Computed values

* UCuP2 in I4/mmm, +4.5% biaxial strain in the (001) plane: PBEsol volume 16.2 Å³/atom
* MnPd5 in Amm2, +0.75% uniaxial strain along [100]: MACE-MPA-0 (machine-learned potential) volume 15.6 Å³/atom
* Al3 Hf2 Ru1 in P6<sub>3</sub>/mmc: r²SCAN+SOC volume 16.7 Å³/atom
* cubic double perovskite barium iron molybdenum oxide: MACE-MPA-0 (machine-learned potential) volume 13.8 Å³/atom [measured: volume 13.13 Å³/atom (diffraction)]
* antimony tritelluride (Sb<sub>2</sub>Te<sub>3</sub>) in R-3m: rev-vdW-DF2 volume 31.9 Å³/atom
* Cr1 Pt6 V1 in P4/mmm, (001) plane strained biaxially by +1.5%: MACE-MPA-0 (machine-learned potential) volume 15.3 Å³/atom
* Al2 Ru1 Ti2 in R3m: SevenNet-0 (machine-learned potential) volume 15.9 Å³/atom
* SrNi2P2 in I4/mmm: mBEEF volume 16.9 Å³/atom
* Ge1 S2 Sn4 Te3 in I4/mmm: r2SCAN volume 28.2 Å³/atom
* cobalt monotelluride (CoTe) in I-4m2: SevenNet-0 (machine-learned potential) volume 22.7 Å³/atom
* Cd4HgSe2Te3 in R3m: MACE-MPA-0 (machine-learned potential) volume 34.2 Å³/atom
* Ba2 Ca1 Sr1 Te4 in P2/m: SCAN volume 39.3 Å³/atom
* V2Fe3Al in P4/mmm: PET-OMat-S (machine-learned potential) volume 11.8 Å³/atom
* Cd1 Cu2 In2 Se5 in Cm, (001) plane strained biaxially by -0.8%: SevenNet-l3i5 (machine-learned potential) volume 26.1 Å³/atom
* O3 Sr2 V1 in C2/m: PBEsol volume 13.6 Å³/atom
* As3 B1 In2 in I4/mmm: PBEsol volume 19.4 Å³/atom
* Mg1 Pb1 S2 in I-42d: r2SCAN volume 28.2 Å³/atom
* Al2 Ti2 W1 in C2/m, at 5 gigapascals: PET-OMat-S (machine-learned potential) volume 15.6 Å³/atom
* Co2 Nb1 Ru4 Ta1 in Pmm2: PBEsol volume 13.4 Å³/atom
* Mg1 Sn2 Te4 Zn1 in P2/m: PET-MAD-S 1.6 (machine-learned potential) volume 28.5 Å³/atom
* Ru6Al4CuNi in P3m1: r2SCAN volume 13.5 Å³/atom
* Sr4Ti3O10 in I4/mmm, at 9 GPa: PBEsol volume 11.9 Å³/atom
* La2Pt3ZnSn4 in P-4m2, +3% biaxial strain in the (001) plane: PBEsol volume 22.7 Å³/atom
* ordered Sn<sub>0.5</sub>Ge<sub>0.5</sub>Se in Fd-3m: PBEsol volume 23.7 Å³/atom
* Mn1 Se4 Te1 Zn4 in I-4: HSE06 volume 24.8 Å³/atom
* C8H16N2O8S2 in P-1, -1.5% uniaxial strain along [001]: rVV10 (remark: doubtful: the cell isn't fully relaxed) volume 9.0 Å³/atom [measured: unstrained C8H16N2O8S2 (P-1): volume 9.32 Å³/atom (295 K, diffraction)]
* Ca2 Nb1 O6 Sc1 in Fm-3m: SCAN+rVV10 volume 12.7 Å³/atom
* sodium titanium disulfide (NaTiS<sub>2</sub>) in P-3m1: AM05 volume 17.8 Å³/atom [measured: NaTiS2 (R-3m): volume 17.87 Å³/atom (diffraction)]
* Mo2 S8 Ti1 W1 in Imm2, uniaxial strain ε = +2.4% along [001]: rev-vdW-DF2 volume 18.3 Å³/atom
* AgGaS2 in P-4m2: r²SCAN0 volume 21.3 Å³/atom [measured: AgGaS2 (I-42d): volume 21.30 Å³/atom (diffraction)]
* Mg1 Mo1 Zr2 in P4/mmm: SOGGA11 (remark: doubtful: it relaxed to a cell whose proportions differ from the given one's by over 8%) volume 21.6 Å³/atom
* N1 Ti2 Zn1 in Cmcm: PBEsol volume 12.4 Å³/atom